First-principles data

CuAl3 (P2/c) by HISS -> theoretical band gap 0.00 eV
C15 TiCo<sub>2</sub> (#227), +5.4% shear strain between [001] and [110] by SG4 -> theoretical band gap 0.00 eV
ZnWO4 (P2/c), -1.2% uniaxial strain along [001] by SevenNet-0 (machine-learned potential) -> V/N 11.5 Å^3/atom; vs experiment: unstrained ZnWO4 (P2/c): volume 11.07 Å³/atom (293 K, diffraction)
P2Sb2S3 (R-3m) by HSE06+D3(BJ) (remark: without LO-TO splitting) -> highest-frequency Γ mode without LO–TO splitting 475 cm-1
B20 NiSi (P213), -3% biaxial strain in the (001) plane, other dimensions held by SCAN+rVV10 -> mean density of states in a window of roughly ±0.2 eV centred on E<sub>F</sub> 0.282 states/eV per atom, E(ε) − E(0) 29.84 meV atom⁻¹, average of the two in-plane principal stresses (tension taken as positive) -16.87 GPa
CaAgCuSi<sub>2</sub> (#22) by r²SCAN (remark: doubtful: the k-mesh, or the interpolation on it, may be too coarse) -> cell length a 5.844 Å, b 5.879 Å
BaPtAlSn<sub>2</sub> (#44), on the lattice of BaPtInSn2 by MACE-MPA-0 (machine-learned potential) (remark: without LO-TO splitting) -> highest-frequency Γ mode without LO–TO splitting 166 cm-1
ScAl<sub>4</sub>Sb<sub>2</sub>P<sub>3</sub> (#1) by PBEsol -> ε<sub>∞</sub> (isotropic average) 11.08, direction-averaged n(0) 3.328
VCo<sub>2</sub>Ga (#225) by PBEsol -> theoretical band gap 0.00 eV
RuCuBi<sub>2</sub>O<sub>6</sub> (#146), at 4 GPa by PBEsol+SOC (remark: not the ground state; doubtful: the run may have ended in a false, metastable or unconverged electronic or spin state) -> magnetic moment 0.00 Bohr magnetons per atom
L12 ZrAl3 (Pm-3m), at 12 GPa by PBEsol (remark: without LO-TO splitting) -> highest-frequency Γ mode without LO–TO splitting 382 cm-1
Tl2MgSiS4 (I-42m) by vdW-DF-C09 -> V/N 23.3 Å^3/atom
Pb<sub>2</sub>GeSi<sub>7</sub> (#44) by HSE06 (remark: doubtful) -> theoretical band gap 0.25 eV
Mg<sub>2</sub>ScZn<sub>6</sub> (#191), on the lattice of Mg2TiZn6 by r²SCAN -> phonon contribution to the basal-plane electrical resistivity at 300 K 21.42 uOhm cm, 300 K lattice-scattering resistivity along c 18.16 uOhm cm, electron-phonon coupling constant λ 0.596, 300 K electron mean free path 5.742 nm
BaVSbO<sub>6</sub> (#149) by PBEsol -> hole eff. mass (directional harmonic avg.) 1.887 m_e, Voigt–Reuss–Hill shear modulus 35.64 GPa, VRH Young's modulus 94.97 GPa, C<sub>11</sub> 200.2 GPa, C<sub>12</sub> 112.1 GPa
zinc-blende ZnSe (F-43m), +3% uniaxial strain along [111] by r²SCAN -> V/N 23.1 Å^3/atom; vs experiment: unstrained ZnSe (F-43m): volume 22.55 Å³/atom (diffraction)
Ca<sub>2</sub>IrCuC (#123) by PET-OMat-S (machine-learned potential) -> B<sub>0</sub> 76 GPa
BiSbSTeSe (#8) by r2SCAN+D3(BJ) -> cell length a 20.02 Å, b 4.115 Å, lattice constant c 7.172 Å, calculated density 6.427 g cm⁻³, ⟨d<sub>NN</sub>⟩ 2.802 Å, β angle of the conventional unit cell 95.40 °
MgB<sub>2</sub>SeS<sub>3</sub> (#8) by r2SCAN+D3(BJ)-ATM -> ε<sub>∞</sub> (isotropic average) 5.270, direction-averaged n(0) 2.296
NiAu<sub>2</sub>In (#123) by HSE06 -> V/N 16.6 Å^3/atom
BaLi<sub>2</sub>Se<sub>2</sub> (#139) by PBEsol -> V/N 22.2 Å^3/atom
As<sub>2</sub>SiO<sub>5</sub> (#36) by HSE06 (remark: without LO-TO splitting) -> highest-frequency Γ mode without LO–TO splitting 1139 cm-1
KHg<sub>2</sub>InSe<sub>4</sub> (#23) by LDA (remark: doubtful: it relaxed to a cell whose proportions differ from the given one's by over 8%) -> E<sub>f</sub> -0.54 eV atom⁻¹
Y2ZnIn (P4/mmm), -2.4% uniaxial strain along [001] by HSE06 (remark: without LO-TO splitting) -> highest-frequency Γ mode without LO–TO splitting 164 cm-1